Q: What does r2SCAN give for K5AgO2S (P4/mmm) (remark: doubtful)?
A: The electron effective mass is 1.18 electron masses.

Q: What does SevenNet-0 (machine-learned potential) give for rhombohedral CsKH₂ (No. 160)?
A: The bulk modulus is 13 GPa.

Task: estimate the r2SCAN result for cubic ZrHfRu₂ (No. 225).
Answer: density 11.46 g/cm³, mean distance to the nearest neighbour 2.811 Å, lattice constant a 6.491 Å and mean distance from the Hf site to its 8 nearest neighbours 2.811 Å

Q: What does LDA give for orthorhombic NaBO₂ (No. 36) (-1.5% uniaxial strain along [010]) (remark: doubtful: it relaxed to a cell whose proportions differ from the given one's by over 8%)?
A: The computed smallest direct gap is 4.360 eV.

Q: What does PBEsol give for cubic Rh₄Sn₃Pb₅ (No. 215) (+1.2% uniaxial strain along [110])?
A: The volume is 22.8 Å³ per atom.

Task: estimate the PBEsol result for trigonal CdHg₃Zn₄Te₈ (No. 156).
Answer: formation energy -0.28 eV per atom

Task: estimate the HSE06 result for trigonal Ge₃C (No. 164) (on the lattice of Si3C).
Answer: lowest optical phonon at the zone centre (negative if imaginary) -61.39 cm⁻¹

Q: What does r2SCAN give for tetragonal LuSi₂TaO₈ (No. 119) (on the lattice of LaSi2TaO8)?
A: The computed band gap is 3.51 eV.

Q: What does PBEsol give for BaSrAu2P2 (P-3m1)?
A: The formation energy is -0.94 eV per atom.

Q: What does LDA give for monoclinic Ca₆S₅ (No. 12) (remark: doubtful: it includes the strain energy of another functional's geometry)?
A: The formation energy is -2.08 eV per atom.

Task: estimate the PBEsol result for tetragonal LuNbO₄ (No. 125).
Answer: highest zone-centre vibration of the computed cell 770.1 cm⁻¹

Task: estimate the PBEsol result for trigonal ScIn₂N₃ (No. 156) (+2% biaxial strain in the (0001) plane).
Answer: volume 15.4 Å³ per atom

Q: What does AM05 give for orthorhombic FeAl (No. 74) (at 4 GPa) (remark: doubtful)?
A: The volume is 11.8 Å³ per atom.
In the lab, FeAl (Pm-3m) at ambient pressure shows a volume of 12.32 Å³/atom (diffraction).

Task: estimate the LDA result for tetragonal MnGaSi (No. 139) (+2% biaxial strain in the (001) plane).
Answer: computed band gap 0.00 eV

Task: estimate the LDA result for SrZnAsH (P3m1).
Answer: electron effective mass 0.20 electron masses

Task: estimate the HSE06 result for monoclinic Ba₂SrCu₆Ga₃ (No. 12).
Answer: volume 22.6 Å³ per atom